r²SCAN run on Al5Bi2PSb2 in R3m, biaxial ε_∥ = +1.6%, (0001) plane finished: volume per atom = 29.3 Å³/atom
HSE06 run on CaMg2N2 in P-3m1, uniaxially strained by -2.25% along [0001] finished: calculated E_g^dir = 3.356 eV [experiment: unstrained CaMg2N2 (trigonal P-3m1): band gap = 3.2 eV (powder, 300 K, diffuse reflectance)]
PET-OMat-S (machine-learned potential) run on H6IrKPb in P3m1 (remark: doubtful: it relaxed to a cell whose proportions differ from the given one's by over 8%) finished: C44 = 3.54 GPa, VRH Poisson's ratio = 0.287, longitudinal sound velocity v_l (polycrystalline) = 2.004 km s⁻¹, S-wave velocity of the polycrystalline material = 1.095 km s⁻¹, Debye temperature from elastic constants = 147.0 K
HSEsol run on ScGaAl2N4 in Cmmm, at 12 GPa finished: calculated bandgap energy = 3.37 eV
PBEsol run on CoF6Sb in R-3 finished: N(E) within ~0.2 eV of E_F = 0.989 states/eV per atom, spin polarization ratio near the Fermi energy = -84.54 %, maximum site-projected spin moment = 2.561 μ_B
r²SCAN run on AlHfO6Ta in P42nm finished: heat of formation = -3.36 eV per atom
r²SCAN run on F6FeMg in R-3, +2.4% (0001) biaxial strain, out-of-plane dimension fixed (remark: without LO-TO splitting) finished: top zone-centre optical mode = 617 cm^-1
CHGNet 0.3.0 (machine-learned potential) run on CSbSc2 in P63/mmc, same cell size and shape as Ti2CSb finished: lowest optical phonon frequency at Γ (imaginary shown as negative) = 57.29 cm^-1
PET-OMAD-S (machine-learned potential) run on CdHg3S2Te2 in Amm2 finished: heat of formation = -0.22 eV per atom
r²SCAN run on YPt2Al3 in P6/mmm finished: lowest optical phonon frequency at Γ (imaginary shown as negative) = 98.53 cm^-1
DD-r2SCANH run on AsBrS in P-1, at p = 2 GPa finished: calculated bandgap energy = 1.85 eV [experiment: AsBrS (phase not stated) at ambient pressure: optical gap = 2.67 eV (absorption edge)]
HISS run on Sc2IrZn in Fm-3m finished: calculated bandgap energy = 0.00 eV